First-principles data

compound & space group & case & method & remark & result & observed \\
\hline
RhCo6Pd & P-6m2 & - & PET-OMat-S (machine-learned potential) & - & elastic stiffness coefficient c44 76.93 GPa; ν_VRH 0.268; vL (polycrystal) 5.057 km/s; transverse sound velocity vt of the polycrystalline aggregate 2.846 km/s; Debye temperature ΘD from the average sound velocity 412.6 K & - \\
NaAg2GaCl6 & R3 & fixed NaAg2InCl6 cell & HSE06 hybrid DFT & - & calculated direct band gap 3.280 eV & - \\
Mo4AuGeC2 & P-6m2 & - & r2SCAN+SOC & - & E_form -0.03 eV per atom & - \\
HfSiO4 & F-43m & +2.4% uniaxial strain along [110], other dimensions held & HSE06 hybrid DFT & - & calculated direct band gap 6.222 eV & - \\
Na2ScBiSe2S2 & P2/m & (001) biaxial strain, ε = +1% & HSE06 hybrid DFT & - & calculated direct band gap 2.680 eV; median energy of optical transitions 5.230 eV; E_strained − E_unstrained 1.380 meV per atom; average in-plane stress (tensile positive) 1.080 GPa & - \\
In4B2P3As3 & P3m1 & - & PET-OMAD-S (machine-learned potential) & - & elastic stiffness coefficient c44 16.81 GPa; ν_VRH 0.358; estimated Vickers hardness (empirical correlation) 3.275 GPa; vL (polycrystal) 4.397 km/s; transverse sound velocity vt of the polycrystalline aggregate 2.069 km/s; Debye temperature ΘD from the average sound velocity 248.1 K & - \\
Hf5Si3 & P6_3/mcm & - & HSE06 hybrid DFT & - & electronic density of states near the Fermi level (within about 0.4 eV) 0.321 states/eV per atom & - \\
LaPt4In & Cmmm & - & r2SCAN meta-GGA & - & 589 nm reflectivity 60.15 %; RI at 589 nm 2.765; imaginary refractive index (589 nm) 3.685; RI at 193 nm 1.504; imaginary refractive index (193 nm) 1.531 & - \\
B2 PdAl & - & - & MACE-MPA-0 (machine-learned potential) & - & average volume per atom 14.4 A^3/atom & - \\
C2H9N4O4P & Cc & P = 2 GPa & rVV10 & - & calculated band-gap energy 4.69 eV & - \\
Tl2CuCl2Br2 & I4/mmm & (110) biaxial strain, ε = +1% & DFT (PBEsol) & - & electronic density of states near the Fermi level (within about 0.2 eV) 0.473 states/eV per atom; E_strained − E_unstrained 0.813 meV per atom; average in-plane stress (tensile positive) 0.565 GPa & - \\
Zn3GeS2Se2 & Cmmm & - & r2SCAN meta-GGA & - & crystal density 5.568 g/cm³; mean nearest-neighbour distance 2.597 Å; a 7.474 Å; lattice parameter b 10.44 Å; length of lattice vector c 3.751 Å; ⟨dNN⟩ (Zn site, 6-fold coordination) 2.619 Å & - \\
Zr2Ir3CuSi4 & P-4m2 & (001) plane strained biaxially by +3%, remaining dimensions unchanged & HSE06 hybrid DFT & - & calculated band-gap energy 0.00 eV & - \\
Ag5CoAl4 & P4/mmm & - & PET-OMat-S (machine-learned potential) & without LO-TO splitting & highest optical phonon frequency at Γ 241 1/cm & - \\
MgHg3Se2Te2 & Cmm2 & fixed MgCd3Se2Te2 cell & HSE06 hybrid DFT & - & calculated direct band gap 0.710 eV; median energy of optical transitions 3.862 eV & - \\
VRe8 & I4/mmm & - & DFT (PBEsol) & - & electronic density of states near the Fermi level (within about 0.2 eV) 0.971 states/eV per atom & - \\
Mo2Co5NiAl4 & I4/mmm & - & r2SCAN+rVV10 & - & average volume per atom 11.7 A^3/atom & - \\
Nb7Sn & I4/mmm & - & MACE-MPA-0 (machine-learned potential) & - & isotropic shear modulus μ (Hill approximation) 38.83 GPa; isotropic Young's modulus in the Voigt–Reuss–Hill (VRH) scheme 108.6 GPa; elastic stiffness coefficient c11 232.6 GPa; elastic stiffness coefficient c12 171.4 GPa; elastic stiffness coefficient c13 145.8 GPa; elastic stiffness coefficient c33 214.8 GPa & - \\
Ga2Al4P5As & Cm & - & r2SCAN+D3(BJ) & doubtful: it includes the strain energy of another functional's geometry & E_form -0.64 eV per atom & - \\
SrB2S4 & Cccm & - & r2SCAN meta-GGA & - & E_form -1.11 eV per atom & - \\
Mn3FeZn12 & Im-3m & - & DFT (PBEsol) & doubtful & net spin moment 0.56 μB per atom & - \\
InBAl2N4 & P3m1 & - & MACE-MPA-0 (machine-learned potential) & - & average volume per atom 10.7 A^3/atom & - \\
Zn9Te2SeC9 & P-62m & - & SevenNet-l3i5 (machine-learned potential) & - & softest optical mode frequency at q = 0 (negative if unstable) -161.5 1/cm & - \\
arsenic(II) sulfide & P-3m1 & - & GW (G0W0 from r2SCAN) & doubtful & calculated band-gap energy 0.42 eV & AsS (P21/c): band gap = 2.4 eV (single crystal, photoconductivity threshold) \\
KAgCl3 & R-3c & (0001) biaxial strain, ε = -0.8% & r2SCAN meta-GGA & - & relative change in the (0001) interplanar spacing 1.039 % & - \\
Cu2MnGa & Fm-3m & moments at tetrahedral angles & DFT (PBEsol) & doubtful & net spin moment 0.00 μB per atom & - \\
hafnium pentatelluride & Cmcm & - & DFT-LDA & doubtful: it includes the strain energy of another functional's geometry & E_form -0.39 eV per atom & - \\
cubic perovskite SrFeO3 & Pm-3m & +2% biaxial strain in the (111) plane, other dimensions held & optPBE-vdW & - & electronic density of states near the Fermi level (within about 0.2 eV) 0.244 states/eV per atom; spin polarization near the Fermi level -28.90 %; maximum site-projected spin moment 2.835 μB & unstrained SrFeO3 (cubic perovskite, Pm-3m): ordered moment = 2.7 μB (for Fe, 77 K, stoichiometric, helical order) \\
In2Al4N3Sb3 & Cm & - & r2SCAN meta-GGA & - & E_form -0.44 eV per atom & - \\
C12H4F4Cl2Se2 & P-1 & under uniaxial strain of -1% in the [010] direction & r2SCAN+D3(BJ) & doubtful & average electron effective mass 4.63 m₀ & - \\
Sc3As2Se & P6_3/mmc & +3% strain along the [0001] axis, no transverse cell relaxation & r2SCAN meta-GGA & - & mean nearest-neighbour distance 2.731 Å; min. Se–1NN distance 2.873 Å; longest Se–X distance (X = first-shell neighbor) 2.873 Å & - \\
Zr3Bi2Sb & Cmcm & -4.5% uniaxial strain along [010], other dimensions held & DFT (PBEsol) & - & electronic density of states near the Fermi level (within about 0.4 eV) 0.642 states/eV per atom; E_strained − E_unstrained 34.91 meV per atom; σ (uniaxial, tension positive) -11.19 GPa & - \\